{"compound": "Li2PbSnTe3", "space_group": "R-3m", "method": "r²SCAN+rVV10", "bulk modulus B0 [GPa]": 38}
{"compound": "Li2C6H2O4·2H2O", "space_group": "C2/m, monoclinic", "method": "r2SCAN", "bulk modulus B0 [GPa]": 36}
{"compound": "CoMoN3", "space_group": "R-3, rhombohedral", "method": "r²SCAN+rVV10", "bulk modulus B0 [GPa]": 255}
{"compound": "SiB6As", "space_group": "P-1, triclinic", "method": "r²SCAN+rVV10", "bulk modulus B0 [GPa]": 160}
{"compound": "ReOs2GaGe4", "space_group": "Pnn2", "method": "r2SCAN", "bulk modulus B0 [GPa]": 200}
{"compound": "Sc3C4", "space_group": "P4/m, tetragonal", "method": "r2SCAN", "bulk modulus B0 [GPa]": 134, "expt.": "Sc3C4 (P4/mnc): bulk modulus 144 GPa"}
{"compound": "CaTi3N4", "space_group": "P63/mmc", "method": "r2SCAN", "bulk modulus B0 [GPa]": 237}
{"compound": "Ca2Tm6CP6", "space_group": "Fm-3m, cubic", "method": "r2SCAN", "bulk modulus B0 [GPa]": 77}
{"compound": "MgZnGe2As4", "space_group": "C2, monoclinic", "method": "r²SCAN+rVV10", "bulk modulus B0 [GPa]": 66}
{"compound": "SeS", "space_group": "P4/nmm, tetragonal", "method": "r²SCAN+rVV10", "bulk modulus B0 [GPa]": 27}
{"compound": "Bi2SiTeO8", "space_group": "P-1", "method": "r²SCAN+rVV10", "bulk modulus B0 [GPa]": 142}
{"compound": "W2RhPt3", "space_group": "Cm, monoclinic", "method": "r2SCAN", "bulk modulus B0 [GPa]": 314}
{"compound": "BiBO3", "space_group": "R-3c", "method": "r²SCAN+rVV10", "bulk modulus B0 [GPa]": 136}
{"compound": "Li2PdSn", "space_group": "F-43m", "method": "r2SCAN", "bulk modulus B0 [GPa]": 72}
{"compound": "BiZnAlS4", "space_group": "P4/nnc, tetragonal", "method": "r²SCAN+rVV10", "bulk modulus B0 [GPa]": 43}
{"compound": "NaMgB4", "space_group": "P6/mmm, hexagonal", "method": "r2SCAN", "bulk modulus B0 [GPa]": 116}